Benchmark for Sr3B6O11F2 (P21)

Volume: calculated: r2SCAN meta-GGA 11.02 Å³/atom | lab: 11.08 Å³/atom (293 K, diffraction)